According to r2SCAN+D3(BJ), C₂H₆N₁₀O₂ in #2 (at a pressure of 1.5 GPa) (remark: doubtful: two programs disagree under rVV10) has an electron band mass of 3.17 m0.
At the AM05 level, Pb2Cd3SeTe4 in Cm (remark: doubtful) shows an electron band mass of 0.70 m0.
According to DFT-PBEsol, AlCa₂SbO₆ in #225 has an electron band mass of 0.33 m0.
At the DFT-PBEsol level, ZnMgSeTe in #25 shows an electron band mass of 0.14 m0.
At the HSE06+D3(BJ) level, C₆H₂Br₂N₂O in #19 (at a pressure of 4 GPa) shows an electron band mass of 2.88 m0.
According to mTASK, AlHg₂NaS₄ in #121 has an electron band mass of 0.23 m0.
At the DFT-r2SCAN level, C₁₂H₁₄N₄O₆Zn in #2 shows an electron band mass of 1.77 m0.
According to r2SCAN+D3(BJ), Sb₈Se₅STe₆ in #8 (ε_[100] = +1.5%, uniaxial) has an electron band mass of 0.18 m0.
According to DFT-r2SCAN, La₂Zr₂O₇ (lanthanum zirconate) in #12 (-3% isotropic strain within the (001) plane) has an electron band mass of 0.55 m0.
According to DFT (LDA), NaSbTe₂ in #1 (P1 ordered phase, 58% dissimilar pairs) (remark: doubtful) has an electron band mass of 0.34 m0.
According to DFT-r2SCAN, SnCa₄Te₅ in #139 (at a pressure of 4.5 GPa) (remark: doubtful) has an electron band mass of 0.35 m0.
According to DFT-PBEsol, Al₃PAs₂ in #119 (remark: doubtful) has an electron band mass of 0.32 m0.
According to r2SCAN+D4, UBi2O6 in P-3m1 (+3% biaxial strain in the (0001) plane) has an electron band mass of 3.89 m0.
At the LAK level, SrTiO₃ (strontium titanate) in #87 (+2% isotropic strain within the (001) plane) (remark: doubtful) shows an electron band mass of 2.51 m0. Experimentally, SrTiO3 (Pm-3m) has an electron mass of 1.5 mₑ (a cyclotron mass, at a low temperature, by quantum oscillations, on electron-doped single crystals).
According to DFT-r2SCAN, AlInTe₂ in #8 has an electron band mass of 0.31 m0.
At the rVV10 level, C₇H₅AtO₂ in #4 (remark: doubtful) shows an electron band mass of 4.24 m0.
According to rev-vdW-DF2, Tl₂O (thallium(I) oxide) in #166 (ε_[112̄0] = +0.75%, uniaxial) (remark: doubtful) has an electron band mass of 0.16 m0.
At the DFT-r2SCAN level, GeSc2S4 in I-4m2 shows an electron band mass of 0.49 m0.
According to DFT (LDA), HgLi₂GeS₂Se₂ in #42 (+2% isotropic strain within the (001) plane) has an electron band mass of 0.16 m0.
At the r2SCAN+D3(BJ) level, C₂₈H₃₀O₂S₂ in #2 shows an electron band mass of 1.78 m0.
At the rSCAN level, W2Mo2Se3Te5 in P3m1 (-4.5% biaxial strain in the (0001) plane) shows an electron band mass of 0.43 m0.
According to r2SCAN+rVV10, Sn₃Hf₂S₄Se₆ in #156 (+1.5% isotropic strain within the (0001) plane) has an electron band mass of 0.55 m0.
At the DFT-PBEsol level, AgC₂N₃ (silver dicyanamide) in #62 (+1.2% isotropic strain within the (100) plane) (remark: doubtful) shows an electron band mass of 0.78 m0.
According to DFT-r2SCAN, TiZr₃O₈ in #215 (remark: doubtful) has an electron band mass of 2.79 m0.